{"compound": "wurtzite gallium nitride", "experiment": "density = 6.1 g/cm³ (wurtzite, 300 K), cohesive energy = 4.64 eV per atom (wurtzite)", "method": "r²SCAN", "volumetric mass density [g/cm³]": 6.11, "decomposition energy (negative if stable) [meV atom⁻¹]": -645, "cohesive energy of the solid [eV per atom]": 4.47}
{"compound": "Ag4SO4", "space_group": "I-4", "method": "r2SCAN+D4", "volumetric mass density [g/cm³]": 6.40, "decomposition energy (negative if stable) [meV atom⁻¹]": 87}
{"compound": "MgW4Pt5", "space_group": "P4/m", "method": "PBE", "volumetric mass density [g/cm³]": 18.28, "decomposition energy (negative if stable) [meV atom⁻¹]": 123, "cohesive energy of the solid [eV per atom]": 6.53, "density of states at the Fermi level [per eV per atom]": 0.54}
{"compound": "LuTaON2", "space_group": "Pnma", "method": "r²SCAN", "magnetic moment [μB per atom]": 0.00}
{"compound": "Na3PS4 (sodium thiophosphate)", "space_group": "I-43m", "method": "r²SCAN", "magnetic moment [μB per atom]": 0.00}
{"compound": "Cu2CrSnS4", "space_group": "I-42m", "method": "r²SCAN", "remark": "the magnetic order is undecided", "maximum local moment m_max [μ_B]": 3.32, "magnetization [T]": 0.29, "energy of the lowest non-ferromagnetic order relative to the ferromagnetic state [meV per magnetic atom]": 2}
{"compound": "Fe2InCrS6", "space_group": "C2/c", "method": "r²SCAN", "maximum local moment m_max [μ_B]": 3.44, "magnetization [T]": 0.00, "energy of the lowest non-ferromagnetic order relative to the ferromagnetic state [meV per magnetic atom]": -187}
{"compound": "LiBF4 (lithium tetrafluoroborate)", "space_group": "Cmcm", "experiment": "LiBF4 (P3121): density = 1.967 g/cm³", "method": "r2SCAN0", "calculated direct gap E_g^dir [eV]": 12.67, "volumetric mass density [g/cm³]": 2.56, "decomposition energy (negative if stable) [meV atom⁻¹]": 7}
{"compound": "ThV2O6", "space_group": "C2/m", "method": "r²SCAN", "maximum local moment m_max [μ_B]": 0.77, "magnetization [T]": 0.00, "energy of the lowest non-ferromagnetic order relative to the ferromagnetic state [meV per magnetic atom]": -6.1}
{"compound": "MoP4 (molybdenum tetraphosphide)", "space_group": "C2/c", "method": "r²SCAN", "energy release (−ΔE) on reactive uptake of O2 [eV per molecule]": 5.97, "relative mass taken up as O2 in the first step [%]": 65.5}
{"compound": "NaBaYF6", "space_group": "P-6", "method": "HSE06", "calculated energy band gap [eV]": 9.02}
{"compound": "hexagonal neodymium oxide", "experiment": "Nd2O3 (P321): volume = 15.35 Å³/atom (diffraction)", "method": "r2SCAN+rVV10", "atomic volume [Å3/atom]": 15.3}
{"compound": "MnSO4 (manganese sulfate)", "space_group": "C2221", "experiment": "MnSO4 (Cmcm): formation enthalpy = -254.18 kcal/mol (298 K, calorimetry)", "method": "r2SCAN+U", "E_form [eV per atom]": -1.79}
{"compound": "Na2[B(OH)4]Cl", "space_group": "P4/nmm", "method": "r2SCAN+rVV10", "magnetic moment [μB per atom]": 0.00}
{"compound": "Sr2FeOsO6", "space_group": "P4/mmm", "method": "r2SCAN+U", "maximum local moment m_max [μ_B]": 3.87, "magnetization [T]": 0.00}
{"compound": "Ca2ReMnH6", "space_group": "Fm-3m", "method": "r²SCAN", "atomic volume [Å3/atom]": 10.0}
{"compound": "orthorhombic beryllium silicon nitride", "experiment": "density = 3.24 g/cm³ (298 K, X-ray)", "method": "r²SCAN", "volumetric mass density [g/cm³]": 3.24, "decomposition energy (negative if stable) [meV atom⁻¹]": -143, "cohesive energy of the solid [eV per atom]": 5.91}
{"compound": "BaGe2S5", "space_group": "C2", "method": "r2SCAN+rVV10", "E_form [eV per atom]": -0.98}
{"compound": "TiNiGe", "space_group": "Pnma", "method": "r²SCAN", "E_form [eV per atom]": -0.70}
{"compound": "Rb2NaIrBr6", "space_group": "Fm-3m", "system": "no spin", "method": "r²SCAN", "shear modulus μ [GPa]": 11, "E [GPa]": 29}
{"compound": "NaLiSr2As2", "space_group": "Ibam", "method": "r²SCAN", "E_form [eV per atom]": -1.10}
{"compound": "TlF3 (thallium(III) fluoride)", "space_group": "Fd-3m", "method": "r²SCAN", "magnetic moment [μB per atom]": 0.00}
{"compound": "CaMgS2", "space_group": "P63mc", "method": "r2SCANh", "calculated energy band gap [eV]": 4.02}
{"compound": "Fe4Co2NiIr", "space_group": "P4/mmm", "method": "r²SCAN", "decomposition energy (negative if stable) [meV atom⁻¹]": 61, "density of states at the Fermi level [per eV per atom]": 0.95}
{"compound": "Si2O3(OH)2·3H2O", "space_group": "P1", "method": "r²SCAN", "calculated direct gap E_g^dir [eV]": 6.07}
{"compound": "Be2Au2Cr3O12", "space_group": "C2", "method": "PBE", "volumetric mass density [g/cm³]": 3.82, "decomposition energy (negative if stable) [meV atom⁻¹]": 40, "cohesive energy of the solid [eV per atom]": 4.95}
{"compound": "Ru2Al3", "space_group": "P-3m1", "method": "r²SCAN", "shear modulus μ [GPa]": 75, "E [GPa]": 194}
{"compound": "Na2Rh2F13", "space_group": "P1", "method": "r²SCAN", "maximum local moment m_max [μ_B]": 1.04, "magnetization [T]": 0.04, "magnitude of the spin polarization at the Fermi level [%]": 7, "energy of the lowest non-ferromagnetic order relative to the ferromagnetic state [meV per magnetic atom]": -26}
{"compound": "Li2MgMnF6", "space_group": "Pc", "method": "PBE", "atomic volume [Å3/atom]": 11.0}
{"compound": "KNa2BN2", "space_group": "I4/mmm", "method": "r²SCAN", "shear modulus μ [GPa]": 9, "E [GPa]": 27}
{"compound": "K2CuNbSe4", "space_group": "Fddd", "method": "r2SCAN+rVV10", "volumetric mass density [g/cm³]": 4.02, "cohesive energy of the solid [eV per atom]": 4.03}
{"compound": "double perovskite Ba2YBiO6", "space_group": "Fm-3m", "method": "r2SCANh", "calculated direct gap E_g^dir [eV]": 3.84, "volumetric mass density [g/cm³]": 7.03, "decomposition energy (negative if stable) [meV atom⁻¹]": 6}